Q: What does PBEsol give for F substituting for O (next to 2 Al) in Pb2AlNbO6 (P4/mmm) (16.7% F)?
A: The unit cell dimension a is 3.977 Å, the c-axis lattice parameter is 7.790 Å, the average distance from the dopant site to its 2 nearest neighbors is 1.990 Å and the change in average atomic volume is 1.626 %.

Task: estimate the HSE06@PBE result for a 2D sheet of Sn₄SSe₂Te (Pm, #6) (2-layer-thick film) (remark: doubtful).
Answer: conduction band minimum below the vacuum level 3.81 eV

Task: estimate the r²SCAN result for an arsenic atom occupying a tin lattice site (AsSn) (next to 1 Si and 3 Sn) in SnSi₂ (C2/m, #12) (dopant: As, 8.33%).
Answer: unit cell dimension a 17.58 Å, unit cell dimension b 4.089 Å, c-axis lattice parameter 8.220 Å, average distance from the dopant site to its 4 nearest neighbors 2.594 Å and change in average atomic volume -0.837 %

Q: What does r²SCAN give for a chlorine atom occupying a sulfur lattice site (ClS) (site 2 of 5) in a sheet of ordered Hf₀.₄Zr₀.₆S₂ (sublattice concentration 1/20) (remark: doubtful)?
A: The total spin magnetic moment of the cell is 0.333 Bohr magnetons and the maximum local spin moment is 0.037 Bohr magnetons.

Q: What does PBEsol give for a neutral vacant titanium site (VTi) (site 2 of 2) in NASICON-type Ti₄PbP₆O₂₄ (35-atom host supercell, chemical potentials taken from the elemental phases)?
A: The formation enthalpy is 17.05 eV.

Q: What does PBEsol give for CdYCsN₂ (P4̄m2, #115)?
A: The elastic constant C44 is 2.48 GPa and the Voigt-Reuss-Hill Poisson ratio ν_VRH is 0.335.

Q: What does LDA give for a sheet of RuOCl2 (Immm) (2 layers) (remark: doubtful)?
A: The cleavage energy Ecl is 0.17 J m⁻².

Task: estimate the rev-vdW-DF2 result for a 2D sheet of stannous oxide (SnO) (Pmn2₁, #31) (3-layer-thick film).
Answer: conduction band minimum below the vacuum level 3.36 eV
Experiment gives SnO (P4/nmm) an electron affinity of 3.8 eV (printed film about 4 nm thick, UPS).

Q: What does PBEsol give for NiFe₄ (C2/m, #12)?
A: The electronic density of states near the Fermi level (within about 0.2 eV) is 1.132 states/eV per atom, the spin polarization ratio near the Fermi energy is -12.81 % and the maximum local spin moment is 2.354 Bohr magnetons.

Q: What does vdW-DF-cx give for the (100) surface of MoRuAl4 (Cmmm) (6.8 Å film)?
A: The electronic density of states near the Fermi level (within about 0.2 eV) is 0.752 states/eV per atom.

Q: What does PBEsol give for neutral interstitial oxygen (Oᵢ) in beta-tin elemental silicon (32-atom host supercell, chemical potentials taken from the elemental phases) (remark: doubtful)?
A: The formation enthalpy is -1.92 eV.

Q: What does mBJ give for a nitrogen atom occupying a carbon lattice site (NC) in 3C-carborundum (F4̄3m, #216) (sublattice concentration 1/27) (remark: doubtful)?
A: The total spin magnetic moment of the cell is 0.002 Bohr magnetons and the maximum local spin moment is 0.000 Bohr magnetons.

Q: What does PBE give for the (110) surface of RuAl2 (I4/mmm) (4.5 Å film)?
A: The calculated band gap Eg is 0.00 eV.
Measurements on bulk RuAl2 (Fddd) find a band gap of 0.3 eV (polycrystal, 95% dense, Arrhenius fit of resistivity above 500 K).

Q: What does PBE0@PBE give for a sheet of alpha-PtO2 (P-3m1) (4 layers)?
A: The calculated Eg (direct) is 4.234 eV.

Task: estimate the PBEsol result for the β-digallium triselenide (010) surface (5.8 Å thick layer).
Answer: VBM depth below vacuum 5.53 eV

Task: estimate the PBE result for CdZnO2 (P3m1) (remark: doubtful: so small a gap may close between the k-points).
Answer: calculated band gap Eg 0.03 eV

Q: What does PBEsol+D3(BJ) give for Sn substituting for Si in Si4GeC3 (P-43m) (1 in 16) (remark: doubtful: it includes the strain energy of another functional's geometry)?
A: The substitution energy E_sub is 1.44 eV.

Task: estimate the LDA result for the Cd₄LaNaP₄ (100) surface (P2/m, #10) (21.0 Å thick layer) (remark: doubtful: it includes the strain energy of another functional's geometry).
Answer: E_surf 0.64 J m⁻²

Q: What does r²SCAN give for the MoW₂Si₆ (001) surface (C222, #21) (19.8 Å thick layer)?
A: The average nearest-neighbor distance is 2.520 Å, the z_max − z_min of the slab's atomic positions is 17.71 Å and the minimum interatomic distance is 2.434 Å.

Q: What does PW91 give for the (110) surface of Ni3Sn2Sb2 (C2/m) (11.4 Å film)?
A: The work function φ is 4.33 eV.

Task: estimate the optB88-vdW result for a nitrogen atom occupying a carbon lattice site (NC) (site 1 of 4) in ordered Sn₀.₂₅Si₀.₇₅C (P3m1, #156) (ε_biaxial = -1.5%, strain plane (0001) in the ordered-cell basis, doping level 1/16).
Answer: calculated widest band gap in the vicinity of the Fermi level 0.445 eV and calculated E_LUMO − E_HOMO 0.000 eV

Q: What does SCAN give for a neutral B interstitial in B6P (R-3m) (28-atom cell)?
A: The calculated widest band gap in the vicinity of the Fermi level is 0.796 eV and the calculated E_LUMO − E_HOMO is 0.000 eV.
Measurements on undoped B6P (rhombohedral, R-3m) find a band gap of 3.4 eV (298 K, indirect).

Q: What does PBE give for a neutral nitrogen-on-phosphorus antisite defect (NP) in Al₂Ga₂N₃P (Cm, #8) (supercell size: 32 atoms)?
A: The mean outward NN displacement Δr around the defect is -0.251 Å and the largest host-atom relaxation distance is 0.331 Å.

Q: What does PBEsol give for the Ti₃CN₂ (101̄0) surface (P3̄m1, #164) (5.2 Å thick layer)?
A: The electronic density of states near the Fermi level (within about 0.2 eV) is 0.498 states/eV per atom.

Q: What does PBE give for a neutral vacant aluminum site (VAl) (next to 1 P and 3 Sb) in ordered AlP₀.₅Sb₀.₅ (R3m, #160) (supercell size: 28 atoms)?
A: The calculated E_LUMO − E_HOMO is 0.000 eV.

Task: estimate the PBEsol result for the (001) surface of cesium monosilicide (CsSi) (Cmcm, #63) (9.7 Å thick layer).
Answer: average nearest-neighbor distance 2.943 Å, z_max − z_min of the slab's atomic positions 9.678 Å and minimum interatomic distance 2.194 Å

Q: What does r²SCAN give for Zn₅CdS₆ (P3m1, #156)?
A: The unit cell dimension a is 3.853 Å and the c-axis lattice parameter is 19.08 Å.

Q: What does r2SCAN+D3(BJ)-ATM give for a neutral vacant oxygen site (VO) (site 1 of 3) in ordered Sn₀.₇₅Ge₀.₂₅O₂ (C2/m, #12) (36-atom host supercell, chemical potentials taken from the elemental phases)?
A: The formation enthalpy is 4.68 eV.

Task: estimate the RPBE result for the (112̄0) surface of sodium ferrite (NaFeO₂) (R3̄m, #166) (5.7 Å thick layer).
Answer: net magnetization 0.59 Bohr magnetons per atom

Task: estimate the PBE+D3(BJ) result for a 2D sheet of rhombohedral molybdenum(IV) sulfide (2-layer-thick film) (remark: doubtful).
Answer: me* 0.49 m_0

Task: estimate the PBE+D3(BJ) result for In2TeSe (R3m).
Answer: lowest zone-center optical phonon frequency (negative if imaginary) 34.37 cm^-1

Task: estimate the PBEsol result for the (110) surface of SrCaSbI (P4/mmm) (16.5 Å film).
Answer: conduction band minimum below the vacuum level 3.25 eV